{"formula": "BiPbAlGaMgLi", "sg": "Pm", "xc": "r²SCAN", "cell volume per atom [Å³/atom]": 24.1}
{"formula": "AlPO4", "sg": "P21/c", "xc": "r²SCAN", "cell volume per atom [Å³/atom]": 12.1, "lab value": "AlPO4 (P3121): volume 12.86 Å³/atom (diffraction)"}
{"formula": "ScBeON", "sg": "Pca21", "xc": "r²SCANh", "cell volume per atom [Å³/atom]": 9.4}
{"formula": "RuTi2O", "sg": "C2/m", "xc": "r²SCAN", "cell volume per atom [Å³/atom]": 12.6}